## (112̄0)-oriented rhombohedral SrCaBr₄ surface (R3̄m, No. 166), film 10.4 angstroms in thickness
PBE results
electron affinity: 2.24 eV

## monoclinic SnGe₄ (C2/m, No. 12), P dopant on a Ge site (site 1 of 4), 12.5% P substitution
LDA results
density of states within about 0.4 eV of the Fermi level: 0.172 states/eV per atom

## Y2PN (P4/mmm)
PBE results
bulk modulus: 105 GPa

## (100)-oriented monoclinic Pb₆S₅Se surface (C2/m, No. 12), film 12.8 angstroms in thickness
MACE-MPA-0 (machine-learned potential) results
surface energy: 0.23 J/m²

## K2PtC2 (P-3m1), (11-20) surface, 7.6 Å film
TPSS results
ionization energy: 2.50 eV

## (112̄0)-oriented hexagonal Ta₂AsP surface (P6̄m2, No. 187), film 5.0 angstroms in thickness
PBE results
mean distance to the nearest neighbour: 2.549 Å
distance between the film's outermost nuclei: 4.164 Å
shortest distance between two atoms: 2.508 Å

## monoclinic copper diphosphide (CuP₂) (P2₁/c, No. 14), (110)-oriented surface, film 3.5 angstroms in thickness
PET-OMAD-S+D3(BJ) (machine-learned potential) results
surface energy: 1.24 J/m²

## CdHgSTe (R3m), (11-20) surface, 8.7 Å film
PBEsol results
calculated smallest direct gap: 0.928 eV

## Mg2SnPbO4 (I4mm)
PBE+D3(BJ) results
remark: doubtful: the cell and its end members may not have kept one structure
energy of mixing from Sn3PbO4 and Mg3PbO4 in the I4mm structure: 21.56 meV/atom

## (001)-oriented trirutile magnesium tantalate surface, film 13.9 angstroms in thickness
HSE06@PBE results
calculated band gap: 4.73 eV
expt.: bulk MgTa2O6 (P42/mnm): band gap = 4.28 eV (absorption edge in optical transmission)

## orthorhombic Pt₂CuAl (Pmmm, No. 47), neutral Al monovacancy, in-plane biaxial strain of +1%, (100)-oriented ({110} in the tetragonal setting), supercell size 32 atoms, elemental reference states
PET-OMat-S (machine-learned potential) results
formation energy: 3.02 eV

## (112̄0)-oriented rhombohedral InAl₂BSb₄ surface (R3m, No. 160), film 8.4 angstroms in thickness
LDA results
surface energy: 0.48 J/m²

## Au (Fm-3m), Cu substituting for Au, 1 in 27
MS2 results
remark: doubtful
density of states within about 0.4 eV of the Fermi level: 0.255 states/eV per atom

## (001)-oriented tetragonal Nb₂HfO₆ surface (P4₂/mnm, No. 136), film 17.9 angstroms in thickness
PBEsol results
remark: doubtful: the cells may differ in a second way, such as a distortion that only some of them made, so their differences needn't come from the stated change
calculated band gap: 0.42 eV

## WSiO4 (I-4m2), Sb substituting for W, 1 in 4
PBE results
calculated widest gap near the Fermi level: 0.904 eV
calculated gap between filled and empty levels: 0.251 eV

## Ti₅Al₂C₃ MAX phase
r2SCAN results
density of states within about 0.4 eV of the Fermi level: 0.310 states/eV per atom

## trigonal TiPdGe (P31m, No. 157), Al dopant on a Ge site (next to 3 Pd and 6 Ti), 1 in every 9 substituted
PBEsol results
density of states within about 0.4 eV of the Fermi level: 0.701 states/eV per atom

## (112̄0)-oriented rhombohedral WSiC₂ surface (R3m, No. 160), film 7.8 angstroms in thickness
PBEsol results
density of states within about 0.2 eV of the Fermi level: 0.406 states/eV per atom

## IrRhAl2 (P4/mmm), (110) surface, 4.2 Å film
r2SCAN results
work function: 4.95 eV

## monoclinic WTaS₃Se (Pm, No. 6)
PBE+D3(BJ) results
volume: 18.8 Å³ per atom

## (101̄0)-oriented hexagonal InGaO₃ surface (P6₃/mmc, No. 194), film 11.4 angstroms in thickness
PBE results
electron affinity: 4.65 eV

## (100)-oriented monoclinic Pd₂Ni₃ surface (C2/m, No. 12), film 11.2 angstroms in thickness
PBE results
density of states within about 0.2 eV of the Fermi level: 1.649 states/eV per atom
spin polarisation near the Fermi level: -79.59 %
largest spin moment on one atom: 0.851 μB

## Cs2SiF6 (Fm-3m), (110) surface, 9.4 Å film
HSE06@PBE results
calculated band gap: 8.41 eV

## monoclinic TiSi₂O₆ (C2, No. 5), P dopant on an O site (site 3 of 3), 1 in every 24 substituted
PBE results
lattice constant a: 9.549 Å
lattice constant b: 5.098 Å
lattice constant c: 5.836 Å
mean distance from the doped site to its 2 nearest neighbours: 2.313 Å
change in volume per atom: 2.952 %

## cubic dinickel silicide (Ni₂Si) (Fm3̄m, No. 225), neutral Si self-interstitial, 24-atom host supercell
PBE results
density of states within about 0.4 eV of the Fermi level: 0.600 states/eV per atom

## (010)-oriented orthorhombic TaW₂Mo surface (Cmm2, No. 35), film 4.5 angstroms in thickness
PBEsol results
work function: 4.68 eV

## (110)-oriented orthorhombic BaSrF₂Cl₂ surface (Imma, No. 74), film 6.5 angstroms in thickness
PBE results
electron affinity: 1.50 eV

## orthorhombic boron nitride (BN) (Fmm2, No. 42), ultrathin sheet, 2-layer stack
revPBE results
calculated band gap: 4.21 eV
expt.: BN (hexagonal, P63/mmc): band gap = 5.9 eV (monolayer, 298 K, approximate value)

## orthorhombic Cd₃ZnSe₄ (Amm2, No. 38)
r2SCAN results
density: 5.469 g/cm³
mean distance to the nearest neighbour: 2.557 Å
lattice constant a: 4.244 Å
lattice constant b: 8.519 Å
lattice constant c: 12.07 Å
mean distance from Se to its 4 nearest neighbours: 2.609 Å

## (110)-oriented tetragonal tungsten monoboride surface, film 4.4 angstroms in thickness
r2SCAN results
mean distance to the nearest neighbour: 2.035 Å
distance between the film's outermost nuclei: 2.764 Å
shortest distance between two atoms: 1.792 Å

## (112̄0)-oriented trigonal Zn₂STe surface (P3m1, No. 156), film 4.0 angstroms in thickness
vdW-DF2 results
electron affinity: 3.26 eV

## N-phase sodium niobate
PBEsol results
static dielectric constant: 52.5
expt.: NaNbO3 (perovskite, Pbcm): static permittivity = 350